Computed values

MgSbSe2Br(1 1 0) in C2/m, #12, 11.3-Å-thick slab by HISS+SOC -> theoretical minimum direct energy gap 2.603 eV
TiCuTlTe3 in P2_1/m, #11 by HSEsol -> theoretical minimum direct energy gap 0.636 eV
KRhSe2 in P-3m1, (10-10) surface, 13.2 Å film by hybrid DFT (HSE06) -> theoretical minimum direct energy gap 1.457 eV
NaBaHgBi in F-43m, (110) surface, 8.5 Å film by DFT (PBEsol) -> theoretical minimum direct energy gap 0.306 eV
Na4HgP2 in R-3m, (11-20) surface, 5.0 Å film by HSE06@PBE -> theoretical minimum direct energy gap 1.629 eV
La2Se3(0 0 1) in P2_1/m, #11, 8.4-Å-thick slab by HISS -> theoretical minimum direct energy gap 2.034 eV [experimental value: bulk La2Se3 (I-43d): band gap = 2.3 eV]
TiZr3S8 in R-3m, #166 by HSE06+D3 -> theoretical minimum direct energy gap 1.343 eV
ScNaCs2H6, slab cut parallel to the (110) plane, t ≈ 9 Å, outermost H atoms replaced with Br by DFT (r2SCAN) -> theoretical minimum direct energy gap 1.431 eV
Na2CsH3(0 1 0) in Immm, #71, 9.5-Å-thick slab by hybrid DFT (HSE06) -> theoretical minimum direct energy gap 3.909 eV
CdF2(1 1 0) in P4_2/mnm, #136, 7.2-Å-thick slab by HSEsol+SOC -> theoretical minimum direct energy gap 4.663 eV [experimental value: bulk CdF2 (Fm-3m): smallest direct gap = 8.7 eV]
SnGeSeTe(0 1 0) in R3m, #160, 8.3-Å-thick slab by AM05 -> theoretical minimum direct energy gap 0.794 eV
MgCdZnSe3 in P3m1, (11-20) surface, 8.3 Å film by HISS -> theoretical minimum direct energy gap 3.220 eV
AlRbO2(1 1 0) in I-42d, #122, 15.8-Å-thick slab by hybrid DFT (HSE06) -> theoretical minimum direct energy gap 4.391 eV
AlGaNAs(1 1 0) in P222_1, #17, 3.6-Å-thick slab by hybrid DFT (HSE06) -> theoretical minimum direct energy gap 3.350 eV
Al2InNAs2(11-20) in P3m1, #156, 9.6-Å-thick slab by hybrid DFT (HSE06) -> theoretical minimum direct energy gap 1.314 eV
K2Na2HgAs2 in R-3m, (11-20) surface, 5.3 Å film by hybrid DFT (HSE06) -> theoretical minimum direct energy gap 1.363 eV
Zr2N2O(0 1 0) in C2/m, #12, 8.5-Å-thick slab by hybrid DFT (HSE06) -> theoretical minimum direct energy gap 2.505 eV
In8Te2Se3S3 in Cm, #8, 2D sheet, 1 layer thick by HSE06+D3(BJ) -> theoretical minimum direct energy gap 1.976 eV, directionally averaged hole effective mass (harmonic mean) 0.268 mₑ
vacancy-ordered double perovskite SnCs2Br6(1 1 1), 12.5-Å-thick slab by PBE0@PBE -> theoretical minimum direct energy gap 3.467 eV
ZrTeS4 in P2/m, #10, 2D sheet, 1 layer thick by HISS+SOC -> theoretical minimum direct energy gap 1.860 eV
P4N6O in Pnnm, (010) surface, 3.4 Å film by hybrid DFT (HSE06) -> theoretical minimum direct energy gap 2.180 eV
Ta2BaO6 in P-31m, #162 by hybrid DFT (HSE06) -> theoretical minimum direct energy gap 6.117 eV [experimental value: Ta2BaO6 (tetragonal, P4/mbm): band gap = 3.8 eV]
AlTlFr2F6(1 1 0) in Fm-3m, #225, 6.4-Å-thick slab by hybrid DFT (HSE06) -> theoretical minimum direct energy gap 6.074 eV
Hg3SnSe4(1 0 0) in I-42m, #121, 6.3-Å-thick slab by DFT (r2SCAN) -> theoretical minimum direct energy gap 1.773 eV